Computed values

Compound; Space group; System; Functional; Remark; Result; experiment
Hf2Ag; I4/mmm; 6 GPa; GGA-PBEsol; -; lowest zone-center optical phonon frequency (negative if imaginary) 119.6 1/cm; -
LaBiFe2O6; R32; antiferromagnetic order between adjacent (0001) planes; LAK; -; net spin moment 0.00 μB/atom; -
BaSrHfTiO6; Pmmm; uniaxial strain ∥ [001]: -2%; PBE+U; -; "strain energy 4.583 meV/atom; uniaxial stress (tension positive) -5.369 GPa"; -
Ca6TiO8; Fm-3m; -; CHGNet 0.3.0 (machine-learned potential); -; volume per atom 14.3 Å^3/atom; -
Ca6AgIn; P-6m2; -; r²SCAN; -; N(E) within ~0.2 eV of E_F 1.180 states/eV per atom; -
Nb3W3Co6Ag; Cm; -; r²SCAN; -; N(E) within ~0.4 eV of E_F 1.013 states/eV per atom; -
Sn6C5Ge; P3m1; 4 GPa; LDA; -; relative volume variation -3.164 %; -
anatase HfO2; -; -; GGA-PBE; -; volume per atom 14.3 Å^3/atom; HfO2 (P21/c): volume 11.53 Å³/atom (diffraction)
Cd5S2Se2Te; I-4m2; -; HSEsol; -; calculated band gap E_g 1.30 eV; -
Co3As4O6F6; I-43m; -; PBE+U; -; calculated E_g sampled on the k-grid (possibly larger than the full-zone gap, set to 0 when less than 0.1 eV) 2.43 eV; -
SnGeO2; I4mm; -; rev-vdW-DF2; -; energy relative to the P4/nmm ordering -0.011 meV/atom; -
HfN; P6_3/mmc; under uniaxial strain of +1.6% in the [0001] direction, other dimensions fixed; PET-MAD-S 1.6 (machine-learned potential); -; lowest zone-center optical phonon frequency (negative if imaginary) 126.5 1/cm; -
TlAl2CP; P4mm; -; LDA; -; volume per atom 18.8 Å^3/atom; -
GeSiO4; Cmmm; sheared by +3.38% between the [001] and [100] axes; PBE+D3(BJ); -; lowest zone-center optical phonon frequency (negative if imaginary) 160.5 1/cm; -
cubic perovskite BaTiO3; -; under uniaxial strain of +2% in the [111] direction, other dimensions fixed; GGA-PBE; doubtful; hole conductivity effective mass (directional harmonic mean) 1.176 m₀; -
In2SbBi; P4mm; +1.5% biaxial strain in the (001) plane; PBE+D3(BJ); doubtful; N(E) within ~0.4 eV of E_F 0.330 states/eV per atom; -
Cd2Sn2AsP3; Cm; -; r²SCAN; -; enthalpy of formation -0.15 eV atom⁻¹; -
SrCaMg4Sb4; P2/m; -; PET-OMat-S (machine-learned potential); -; volume per atom 29.8 Å^3/atom; -
NiAs-type BaO; P63/mmc; -2.4% uniaxial strain along [1-100]; HSE06@PBE; -; calculated band gap E_g 3.95 eV; unstrained BaO (rocksalt, Fm-3m): band gap 4.0 eV
Li3TlTe3; Pm-3m; -; MACE-MPA-0 (machine-learned potential); without LO-TO splitting; top zone-centre optical mode 158 1/cm; -
HfTiSe2Te2; P3m1; biaxially strained by -1.5% in the (0001) plane, cell otherwise fixed; rev-vdW-DF2; -; calculated band gap E_g 0.00 eV; -
lacunar spinel Mo4AlS8; F-43m; -; GGA-PBE; doubtful; "N(E) within ~0.4 eV of E_F 0.369 states/eV per atom; spin polarization P close to the Fermi level -12.17 %"; -
alpha-BiFeO3; -; -; r²SCAN; -; calculated minimum direct band gap 1.895 eV; -
Ge9Si; R3m; -; LDA; -; enthalpy of formation 0.01 eV atom⁻¹; -
Ge2STe; Cm; -1.5% biaxial strain in the (100) plane; GW (G0W0 from PBE); -; calculated band gap E_g 0.39 eV; -
YLaSi2O7; C2; -; HSE06@PBE; -; calculated band gap E_g 6.65 eV; -
8H-ZnS; -; (0001) in-plane biaxial strain of -0.8%; GGA-PBE; -; volume per atom 20.0 Å^3/atom; unstrained ZnS (8-layer polytype, P63mc): volume 19.71 Å³/atom (diffraction)
CuAlO2; R-3m; -; CHGNet 0.3.0 (machine-learned potential); -; volume per atom 9.5 Å^3/atom; volume 10.04 Å³/atom (diffraction)
ZrSi3O8; P2/m; -; GGA-PBE; -; volume per atom 9.3 Å^3/atom; -
TaVO5; I4mm; 4 GPa; GGA-PBE; -; volume per atom 16.8 Å^3/atom; TaVO5 (Pnma) at ambient pressure: volume 16.19 Å³/atom (diffraction)
KNaSe; P4/nmm; -; GGA-PBEsol; -; "density ρ 2.529 g cm⁻³; average nearest-neighbour interatomic distance 3.074 Å; lattice parameter along the a axis 5.075 Å; lattice constant c 7.193 Å; mean K-site bond distance (CN = 4) 3.238 Å"; -
ottemannite Sn2S3; -; biaxially strained by +3% in the (010) plane, cell otherwise fixed; r²SCAN; -; hole conductivity effective mass (directional harmonic mean) 0.869 m₀; -